Simulation summary

LaRhSi3 (I4mm) by DFT-PBEsol -> softest optical mode frequency at q = 0 (negative if unstable) 130.1 1/cm
strontium oxide (SrO2) (C2/c, monoclinic), 10 GPa by vdW-DF -> atomic volume 13.6 Å³ per atom; vs measured: SrO2 (I4/mmm) at ambient pressure: volume = 13.76 Å³/atom (diffraction)
Ge1 O4 Ti1 (Cmmm, orthorhombic) by DFT-PBEsol (remark: without LO-TO splitting) -> highest-frequency Γ mode without LO–TO splitting 799 1/cm
V3Al (P4/mmm), -0.8% biaxial strain in the (100) plane by DFT (r2SCAN) -> unit-cell parameter c 5.801 Å, D_calc 5.477 g cm⁻³, mean NN distance 2.573 Å, shortest Al–X distance (X in the first shell) 2.685 Å, distance from Al to its farthest first-shell neighbor 3.089 Å, perpendicular strain ε_⊥ along the (100) normal 0.707 %
As1 In3 P2 (P-3m1, trigonal), +0.5% uniaxial strain parallel to [0001] by DFT-PBEsol -> intrinsic resistivity at 300 K 29.7 μΩ cm
intermetallic MgAuPtAl (F-43m, cubic) by DFT-PBEsol -> bulk elastic modulus 142 GPa
TaNb2Ti2N5 (P3m1) by DFT-PBEsol -> bulk elastic modulus 314 GPa
barium calcium oxide (BaCa2O3) (Immm, orthorhombic), with the lattice vectors of BaSr2O3 by AM05 -> softest optical mode frequency at q = 0 (negative if unstable) -152.4 1/cm
As2 Nb3 Si1 Zr3 (P-62m, hexagonal) by hybrid DFT (HSE06) -> calculated band-gap energy 0.00 eV
intermetallic VCu (P4/mmm, tetragonal), with the lattice vectors of VPt by DFT-PBEsol (remark: without LO-TO splitting) -> highest-frequency Γ mode without LO–TO splitting 217 1/cm
As1 Ga5 P2 Sb2 (R3m, rhombohedral) by DFT-PBEsol -> formation energy per atom -0.21 eV per atom
KRb3Sr4Bi4 (I4mm), +2.4% biaxial strain in the (001) plane by DFT-PBEsol -> strain energy per atom 3.101 meV atom⁻¹, mean in-plane stress σ_∥ (positive = tensile) 0.429 GPa
Al1 Ga1 O1 S3 Zn1 (P1, triclinic) by HISS -> harmonic average of the effective mass of holes over crystal directions 1.071 m0, isotropic shear modulus μ (Hill approximation) 35.44 GPa, Young's modulus (Voigt–Reuss–Hill average) 90.37 GPa, frequency of the highest optical mode at Γ in the computed cell 725.7 1/cm, alloy formation enthalpy from the I-4 parent compounds ZnGaAlS4 and ZnGaAlO4 44.80 meV atom⁻¹, Poisson's ratio (Voigt–Reuss–Hill average) 0.275
MgIr2In (Fm-3m) by vdW-DF -> formation energy per atom -0.27 eV per atom
S1 Se7 Ti1 Zr3 (P3m1, trigonal) by r2SCAN+D3(BJ) (remark: without LO-TO splitting) -> highest-frequency Γ mode without LO–TO splitting 325 1/cm
magnesium cadmium zinc sulfide (MgCdZn2S4) (P3m1, trigonal) by PET-OMat-S+D3(BJ) (machine-learned potential) -> stiffness matrix element C44 19.71 GPa, Poisson's ratio (Voigt–Reuss–Hill average) 0.344, longitudinal sound velocity v_l (polycrystalline) 5.027 km/s, shear sound speed (polycrystalline) 2.452 km/s, Debye temperature from elastic constants 294.8 K
CsRbK4Te2H2 (I4/mmm), -1.5% uniaxial strain along [110] by DFT (r2SCAN) -> atomic volume 33.2 Å³ per atom
wurtzite MgSe (P63mc), +2% biaxial strain in the (0001) plane by r2SCAN+D3(BJ)-ATM -> strain energy per atom 5.281 meV atom⁻¹, mean in-plane stress σ_∥ (positive = tensile) 1.597 GPa
vanadium indium antimonide (V6InSb) (Pm-3, cubic) by DFT-PBEsol -> DOS near E_F (about ±0.2 eV) 1.506 states/eV per atom, isotropic shear modulus μ (Hill approximation) 31.77 GPa, Young's modulus (Voigt–Reuss–Hill average) 89.95 GPa, stiffness matrix element C11 259.7 GPa, stiffness matrix element C12 136.3 GPa, stiffness matrix element C44 19.68 GPa
magnesium cadmium mercury telluride (Mg2CdHgTe4) (P3m1, trigonal), (0001) in-plane biaxial strain of +1% by SevenNet-l3i5+D3(BJ) (machine-learned potential) -> atomic volume 34.5 Å³ per atom
Hf4ZrS5Se5 (P3m1) by MS-PBEl -> harmonic average of the effective mass of holes over crystal directions 0.274 m0
ruthenium aluminum silicide (Ru3Al2Si) (Cmmm, orthorhombic) by SevenNet-l3i5 (machine-learned potential) -> isotropic shear modulus μ (Hill approximation) 70.26 GPa, Young's modulus (Voigt–Reuss–Hill average) 191.0 GPa, Poisson's ratio (Voigt–Reuss–Hill average) 0.359, longitudinal sound velocity v_l (polycrystalline) 6.309 km/s, shear sound speed (polycrystalline) 2.956 km/s, Debye temperature from elastic constants 418.6 K
InGa3BSb5 (R3m) by DFT (r2SCAN) -> DOS near E_F (about ±0.2 eV) 0.044 states/eV per atom
scandium gallium aluminum nitride (ScGaAl2N4) (Pm, monoclinic), 8 GPa by DFT (r2SCAN) -> unit cell dimension a 4.987 Å, lattice constant b 3.184 Å, unit-cell parameter c 5.608 Å, D_calc 4.189 g cm⁻³, mean NN distance 1.888 Å, shortest Ga–X distance (X in the first shell) 1.924 Å
C2 S1 Se1 Ti4 (P-6m2, hexagonal) by hybrid DFT (HSE06) -> bulk elastic modulus 190 GPa
Cd2 Mg3 S2 Se4 Zn1 (P1, triclinic) by r2SCAN+D4 -> atomic volume 25.0 Å³ per atom
indium gallium antimonide (InGa2Sb3) (I-4m2, tetragonal) by hybrid DFT (HSE06) -> CBM effective mass 0.02 m0
wolframite InNbO4, +1.5% shear deformation between [100] and [010] by hybrid DFT (HSE06) (remark: without LO-TO splitting) -> highest-frequency Γ mode without LO–TO splitting 825 1/cm; vs measured: unstrained InNbO4 (P2/c): highest zone-centre phonon = 817 cm⁻¹ (powder, Raman spectroscopy)
Ag1 Au1 Ba1 Se4 Si1 (C2, monoclinic) by PET-OMat-S (machine-learned potential) -> bulk elastic modulus 28 GPa
intermetallic MnFeInGa (Pmmm, orthorhombic), (010) in-plane biaxial strain of -1% by hybrid DFT (HSE06) -> DOS near E_F (about ±0.2 eV) 0.273 states/eV per atom, spin polarisation near the Fermi level 4.38 %, highest spin moment of any atom 4.185 μB, strain energy per atom 1.933 meV atom⁻¹, mean in-plane stress σ_∥ (positive = tensile) -2.055 GPa
RuCoPbO6 (P312), at 4 GPa by LDA+U -> DOS near E_F (about ±0.2 eV) 0.599 states/eV per atom, spin polarisation near the Fermi level 23.95 %, highest spin moment of any atom 0.623 μB
PbCaS2 (R-3m) by DFT-PBEsol -> stiffness matrix element C13 45.29 GPa, stiffness matrix element C33 98.69 GPa, stiffness matrix element C44 48.96 GPa, Poisson's ratio (Voigt–Reuss–Hill average) 0.258, longitudinal sound velocity v_l (polycrystalline) 4.482 km/s, shear sound speed (polycrystalline) 2.560 km/s